Calculated properties

DFT-PBEsol run on ordered Hg0.4Zn0.6S0.4Te0.6 in Cm, Cu_Zn center (site 1 of 3), 1 of 9 replaced finished: length of lattice vector a = 7.258 angstrom, length of lattice vector b = 4.199 angstrom, length of lattice vector c = 17.62 angstrom, mean dopant-site bond length (CN = 4) = 2.514 angstrom, lattice volume change on a per-atom basis = -1.276 %
DFT-r2SCAN run on ScCuSTe in Pmm2, Zr_Sc center, 1 of 8 replaced finished: length of lattice vector a = 4.011 angstrom, length of lattice vector b = 4.814 angstrom, length of lattice vector c = 4.492 angstrom, mean dopant-site bond length (CN = 2) = 2.453 angstrom, lattice volume change on a per-atom basis = -0.184 %
DFT-PBEsol run on GaSc2Al3N6 in Amm2, C substituting for N (site 1 of 6), 1 in 12 finished: length of lattice vector a = 4.318 angstrom, length of lattice vector b = 4.318 angstrom, length of lattice vector c = 12.48 angstrom, mean dopant-site bond length (CN = 6) = 2.149 angstrom, lattice volume change on a per-atom basis = 1.152 %
DFT-PBEsol run on SrCa2F6 in I4/mmm finished: length of lattice vector a = 3.910 angstrom, length of lattice vector c = 16.69 angstrom, theoretical density = 3.666 g/cc, ⟨d_NN⟩ = 2.382 angstrom, minimum interatomic distance = 2.370 angstrom
DFT-PBE run on niobium nitride (NbN), (10-10) slab, with a thickness of about 8 Å finished: length of lattice vector a = 2.983 angstrom, length of lattice vector b = 5.564 angstrom, ⟨d_NN⟩ = 2.156 angstrom, thickness excluding van der Waals radii = 6.448 angstrom
DFT-PBEsol run on Cu3Se2 in P-421m finished: length of lattice vector a = 6.238 angstrom, length of lattice vector c = 4.333 angstrom, theoretical density = 6.867 g/cc, ⟨d_NN⟩ = 2.420 angstrom, minimum interatomic distance = 2.399 angstrom; vs experiment: a = 6.402, c = 4.276 Å (umangite, tetragonal), density 6.604 g/cm³ (umangite, tetragonal, 298 K, natural mineral)
PBE+D3(BJ) run on Ti2S2Se in P-3m1 finished: length of lattice vector a = 3.631 angstrom, length of lattice vector c = 9.611 angstrom, theoretical density = 3.614 g/cc, ⟨d_NN⟩ = 2.333 angstrom, average interlayer spacing = 9.611 angstrom
r²SCAN+D3(BJ) run on TiSnS3Se in P3m1, In_Ti center (next to 3 S and 3 Se), 1 of 6 replaced finished: length of lattice vector a = 3.598 angstrom, length of lattice vector c = 23.98 angstrom, mean dopant-site bond length (CN = 6) = 2.693 angstrom, lattice volume change on a per-atom basis = 1.518 %
DFT-PBEsol run on Ga3AlN4 in P-43m, Sn substituting for Ga, 16.7% Sn finished: length of lattice vector a = 4.548 angstrom, mean dopant-site bond length (CN = 4) = 2.083 angstrom, lattice volume change on a per-atom basis = 5.607 %
DFT-PBEsol run on GaAl5As6 in P3m1 finished: length of lattice vector a = 4.010 angstrom, length of lattice vector c = 19.79 angstrom
DFT-PBE run on SnSi5C6 in P3m1, N_C center (site 1 of 6), 1 of 18 replaced finished: length of lattice vector a = 3.170 angstrom, length of lattice vector c = 15.66 angstrom, mean dopant-site bond length (CN = 4) = 1.951 angstrom, lattice volume change on a per-atom basis = -0.567 %
DFT-PBE run on ZrSiC2 in P3m1, Sc_Zr center (site 1 of 2), 1 of 8 replaced finished: length of lattice vector a = 3.331 angstrom, length of lattice vector c = 11.15 angstrom, mean dopant-site bond length (CN = 4) = 2.173 angstrom, lattice volume change on a per-atom basis = -0.497 %
DFT-r2SCAN run on ordered In0.25Ga0.75As in P3m1, Se_As center (site 7 of 8), 1 of 24 replaced finished: length of lattice vector a = 4.089 angstrom, length of lattice vector c = 26.84 angstrom, mean dopant-site bond length (CN = 4) = 2.585 angstrom, lattice volume change on a per-atom basis = 0.534 %
DFT-PBE run on ZrSi2 in Cmcm finished: length of lattice vector a = 3.705 angstrom, length of lattice vector b = 14.80 angstrom, length of lattice vector c = 3.679 angstrom, theoretical density = 4.854 g/cc, ⟨d_NN⟩ = 2.584 angstrom, minimum interatomic distance = 2.418 angstrom; vs experiment: a = 3.698, b = 14.761, c = 3.665 Å (X-ray powder diffraction, on the paper's own axes), density 4880 kg/m³ (orthorhombic)
DFT (LDA) run on GeSi3 in P3m1, Al substituting for Si (next to 1 Ge and 3 Si), 1 in 27 finished: length of lattice vector a = 3.845 angstrom, length of lattice vector c = 6.381 angstrom, mean dopant-site bond length (CN = 4) = 2.419 angstrom, lattice volume change on a per-atom basis = 0.612 %
DFT (LDA) run on hafnium digermanide (HfGe2), (001) slab, with a thickness of about 9 Å finished: length of lattice vector a = 3.745 angstrom, length of lattice vector b = 14.65 angstrom, ⟨d_NN⟩ = 2.611 angstrom, thickness excluding van der Waals radii = 7.684 angstrom